Simulation summary

| Formula | Symmetry | System | Method | V/N [Å³/atom] | lab value |
|---|---|---|---|---|---|
| Mg2Hf2Sc | I4/mmm | - | MS2 | 21.8 | - |
| fergusonite gadolinium orthoniobate | - | - | PET-OMat-S (machine-learned potential) | 13.1 | - |
| wurtzite gallium monophosphide | P6₃mc | 6 GPa | DFT (LDA) | 18.9 | GaP (F-43m) at ambient pressure: volume = 20.24 Å³/atom (diffraction) |
| SnGeTe₃ | P3̄1m | (0001) in-plane biaxial strain of -3% | rev-vdW-DF2 | 30.7 | - |
| Sb₃S₃O₂ | I4/mmm | (001) in-plane biaxial strain of -4.5% | rev-vdW-DF2 | 18.2 | - |
| LiAuSe | Cmcm | - | DFT-r2SCAN | 24.8 | - |
| HgPb₂ZnSeTe₃ | Pmm2 | - | DFT-HSE06 | 37.6 | - |
| Ti2NiZn5 | I4/mmm | -1% biaxial strain in the (110) plane | r2SCAN+rVV10 | 13.6 | - |